Calculated properties

Ag<sub>2</sub>AuSn (space group Cmcm) / r2SCAN / electronic density of states near the Fermi level (within about 0.4 eV) 0.309 states/eV per atom
TiTa<sub>2</sub>Ru<sub>5</sub>Al<sub>2</sub> (space group P4/mmm), point defect Fe<sub>Ru</sub> (next to 8 Al), doped with 10% iron / LDA / electronic density of states near the Fermi level (within about 0.4 eV) 0.541 states/eV per atom
NbSi<sub>7</sub>C<sub>8</sub> (space group P-4m2), point defect Ge<sub>Si</sub> (site 3 of 3), substitution level 1/14 / GFN1-xTB (tight binding) / electronic density of states near the Fermi level (within about 0.4 eV) 0.342 states/eV per atom
Mn<sub>2</sub>Pd<sub>5</sub>Sb (space group Pbam), point defect Sb<sub>Mn</sub><sup>×</sup>, cell size N<sub>atoms</sub> = 32 / r2SCAN / electronic density of states near the Fermi level (within about 0.4 eV) 0.401 states/eV per atom / electron spin polarization in an energy window around E<sub>F</sub> -0.31 % / total spin magnetic moment of the cell 4.822 μB / highest spin moment of any atom 4.218 μB
RhZn<sub>2</sub>Al<sub>6</sub> (space group P31m), point defect Zn<sub>Al</sub><sup>×</sup> (13-fold site), cell size N<sub>atoms</sub> = 27 / OFR2 / electronic density of states near the Fermi level (within about 0.4 eV) 0.354 states/eV per atom
Mn<sub>3</sub>TeO<sub>8</sub> (space group C2/m), point defect N<sub>O</sub> (site 1 of 3), doped with 6.25% nitrogen / r2SCAN+rVV10 (remark: not the ground state) / electronic density of states near the Fermi level (within about 0.4 eV) 0.137 states/eV per atom / electron spin polarization in an energy window around E<sub>F</sub> 94.44 % / total spin magnetic moment of the cell 21 μB / highest spin moment of any atom 3.362 μB
ZrTiCuAu<sub>3</sub> (space group Imm2) / PBEsol / electronic density of states near the Fermi level (within about 0.4 eV) 0.591 states/eV per atom / electron spin polarization in an energy window around E<sub>F</sub> 20.01 % / highest spin moment of any atom 0.460 μB / alloy formation enthalpy from the P4mm parent compounds Zr<sub>2</sub>CuAu<sub>3</sub> and Ti<sub>2</sub>CuAu<sub>3</sub> 8.478 meV per atom
TaW<sub>6</sub>Al (space group P4/mmm) / vdW-DF2 / electronic density of states near the Fermi level (within about 0.4 eV) 0.712 states/eV per atom
CuAl<sub>7</sub> (space group Cm), point defect Pb<sub>Al</sub> (next to 8 Al and 4 Cu), substitution level 1/42 / rMS-RPBEl / electronic density of states near the Fermi level (within about 0.4 eV) 0.350 states/eV per atom
MoAl<sub>5</sub> (space group R-3c) / OFR2 / electronic density of states near the Fermi level (within about 0.4 eV) 0.273 states/eV per atom
SnGe<sub>2</sub>Si<sub>4</sub> (space group P1), point defect Sb<sub>Sn</sub> (next to 1 Ge, 1 Si and 2 Sn), substitution level 1/4 / r2SCAN / electronic density of states near the Fermi level (within about 0.4 eV) 0.193 states/eV per atom
BaCuAlSi<sub>2</sub> (space group I-4m2), point defect Zn<sub>Si</sub>, substitution level 1/10 / r2SCAN / electronic density of states near the Fermi level (within about 0.4 eV) 0.211 states/eV per atom
TaNbVC<sub>2</sub> (space group R3m), point defect B<sub>C</sub> (next to 3 Ta and 3 V), substitution level 1/14 / r2SCAN / electronic density of states near the Fermi level (within about 0.4 eV) 0.394 states/eV per atom
RuCoGaSi (space group F-43m), neutral Ga-on-Si antisite, 32-atom cell / mBEEF / electronic density of states near the Fermi level (within about 0.4 eV) 0.373 states/eV per atom
MgY<sub>4</sub>AuZn<sub>2</sub> (space group R-3m) / PBEsol / electronic density of states near the Fermi level (within about 0.4 eV) 0.835 states/eV per atom
IrSn<sub>2</sub> (space group Fm-3m), point defect In<sub>Sn</sub>, substitution level 1/16 / vdW-DF3-opt2 / electronic density of states near the Fermi level (within about 0.4 eV) 0.464 states/eV per atom
CaY2ZrP4 (space group P2/m) / LDA / electronic density of states near the Fermi level (within about 0.4 eV) 0.177 states/eV per atom
L12 TaCo<sub>3</sub> / v2-sregTM / electronic density of states near the Fermi level (within about 0.4 eV) 0.845 states/eV per atom
D03 Fe3Ga (space group Fm-3m) / PBEsol / electronic density of states near the Fermi level (within about 0.4 eV) 0.993 states/eV per atom / electron spin polarization in an energy window around E<sub>F</sub> -24.50 % / highest spin moment of any atom 2.410 μB; vs experimental value: ordered moment 2.5 μB (for Fe)
V6SnGe (space group Pm-3), neutral Sn vacancy, 32-atom cell / WC / electronic density of states near the Fermi level (within about 0.4 eV) 1.423 states/eV per atom
Y<sub>3</sub>WO<sub>7</sub> (space group C222<sub>1</sub>), point defect N<sub>O</sub> (site 2 of 5), substitution level 1/28 / PBEsol / electronic density of states near the Fermi level (within about 0.4 eV) 0.263 states/eV per atom
CrNi<sub>6</sub>Sb (space group P4/mmm) / r2SCAN+rVV10 (remark: doubtful: the run may have ended in a false, metastable or unconverged electronic or spin state) / electronic density of states near the Fermi level (within about 0.4 eV) 0.932 states/eV per atom / electron spin polarization in an energy window around E<sub>F</sub> 14.30 %
AuAg (space group P-3m1) / N12 (remark: doubtful) / electronic density of states near the Fermi level (within about 0.4 eV) 0.331 states/eV per atom
Ge4S6TeSe, sheet / HSE06 / electronic density of states near the Fermi level (within about 0.4 eV) 0.112 states/eV per atom